Within rev-vdW-DF2, a 2D sheet of 1T-SSeSn (2-layer slab) (remark: doubtful) is found to have an IP of 6.54 eV.

Within HSE06@PBE, the (11-20) CdHgS4Zn2 surface (P3m1) (thickness t = 5.9 Å) is found to have an IP of 6.70 eV.

the (11-20) AgCuLi4Sb2 surface (R3m) (thickness t = 9.2 Å) was studied in DFT-PBE, where its IP equals 3.50 eV.

A 2D sheet of β-gallium monosulfide (1 monolayer) was studied in HSE06@PBE, where its IP equals 6.72 eV. As measured, GaS (P63/mmc) has an ionisation energy of 6.5 eV.

The (110) surface of zinc-blende GaP (F-43m) (9.6 Å film) was studied in DFT-PBEsol, where its IP equals 5.31 eV. In experiments on it, the ionisation energy is 6.01 eV ((110) face).

the (100) As2Ga2InP surface (Imm2) (thickness t = 6.1 Å) was studied in DFT-PBEsol, where its IP equals 5.03 eV.

Within DFT-PBEsol, the (11-20) AsGa2P surface (P3m1) (thickness t = 7.9 Å) is found to have an IP of 5.37 eV.

the (100) ORbTl surface (P4/nmm) (thickness t = 7.6 Å) was studied in DFT-PBE, where its IP equals 3.54 eV.

Within DFT-HSE06, the (11-20) hexagonal diamond elemental silicon surface (P63/mmc) (hydrogen-terminated film, 9.5 Å thick) is found to have an IP of 5.16 eV.

Within DFT (LDA), the (11-20) Al2AsInP2 surface (P3m1) (thickness t = 8.0 Å) is found to have an IP of 5.57 eV.

the (10-10) Pb6SeTe5 surface (P-3m1) (thickness t = 11.7 Å) was studied in DFT-PBEsol, where its IP equals 4.59 eV.

Within rSCAN, a film with its surfaces parallel to the (001) planes of aluminium nitride (AlN) (~8 Å thick, outermost Al replaced by In) is found to have an IP of 1.89 eV.